Calculated properties

Compound & Space group & System & Method & Average volume per atom [Å3/atom] & observed \\
\hline
Cs4Mg2SnSi & Amm2 & - & mBEEF & 46 & - \\
I4 K3 Rb1 & No. 65 & - & SevenNet-0 (machine-learned potential) & 48 & - \\
Rh1 Ta1 & No. 166 & - & PBEsol & 16 & - \\
Be1 Cd4 S1 Te4 & No. 160 & - & r2SCAN & 31 & - \\
Br3 Cl3 K2 S1 & No. 42 & - & LDA & 25 & - \\
Bi1 In1 Se2 & No. 160 & R3m atomic arrangement with 40% mixed pairs & r2SCAN & 30 & - \\
Ge2 H2 S3 & No. 148 & - & MACE-MPA-0+D3(BJ) (machine-learned potential) & 20 & - \\
Ag5 Ta1 Zn4 & No. 123 & - & PBEsol & 16 & - \\
Co1 K2 Pd2 S4 & No. 69 & spin-restricted & PBEsol & 22 & - \\
MgZnSn2As4 & Ama2 & - & PBEsol & 26 & - \\
Cu₂Se (copper(I) selenide) & No. 164 & - & WC & 15 & Cu2Se (F-43m): volume = 16.60 Å³/atom (diffraction) \\
Hf2ZnAl & Pmmm & - & r2SCAN & 18 & - \\